DFT results

[r2SCAN meta-GGA] PdPt2NiSi4 (Pm), +3% shear strain between [001] and [100]: average nearest-neighbor distance = 2.356 angstrom, minimum first-shell coordination distance d_min of Pd = 2.322 angstrom, d_max from Pd to its first coordination shell = 2.866 angstrom
[DFT (PBEsol)] ordered TiSi0.5Ge0.5 (P21/m, No. 11), +1% biaxial strain in the (001) plane: a-axis lattice constant = 5.072 angstrom, b-axis length = 3.669 angstrom, lattice constant c = 13.30 angstrom, D_calc = 5.362 g/cm^3, average nearest-neighbor distance = 2.516 angstrom, minimum first-shell coordination distance d_min of Si = 2.408 angstrom
[optB86b-vdW] CdAs (P63/mmc, No. 194): D(E) averaged from about 0.2 eV below to about 0.2 eV above E_F = 0.577 states/eV per atom, average band velocity magnitude at E_F = 7.599 10⁵ m/s
[DFT (PBEsol)] Ru (Fm-3m, No. 225): cell volume per atom = 13.5 A^3/atom [experiment: Ru (P63/mmc): volume = 13.57 Å³/atom (diffraction)]
[r2SCAN meta-GGA] Al2Li3 (R-3m, No. 166), +3.6% biaxial strain in the (11-20) plane: calculated bandgap energy = 0.00 eV
[HSEsol] AlLuBi2O6 (P4/mmm, No. 123): calculated smallest direct gap = 0.467 eV
[r2SCAN meta-GGA] NbTa5IrPt (Pmm2), -1% biaxial strain in the (100) plane: cell volume per atom = 16.9 A^3/atom
[r2SCAN meta-GGA] SnCO4 (C2, No. 5): hole effective mass (harmonic mean over directions) = 4.678 m₀
[vdW-DF-cx] ZnSn2HgSe4 (P4/nmm, No. 129) (remark: doubtful): D(E) averaged from about 0.4 eV below to about 0.4 eV above E_F = 0.325 states/eV per atom
[DFT (PBEsol)] klockmannite CuSe (P63/mmc): cell volume per atom = 19.6 A^3/atom [experiment: volume = 19.31 Å³/atom (diffraction)]
[GFN1-xTB (tight binding)] B1 GaAs: bulk modulus B_0 = 68 GPa [experiment: GaAs (F-43m): bulk modulus = 75.5 GPa]
[DFT (PBE)] TiZrHfSe6, isolated sheet, +2.4% biaxial strain in its plane: average nearest-neighbor distance = 2.645 angstrom, vertical distance between the top and bottom atoms = 3.139 angstrom, minimum first-shell coordination distance d_min of Hf = 2.679 angstrom, d_max from Hf to its first coordination shell = 2.717 angstrom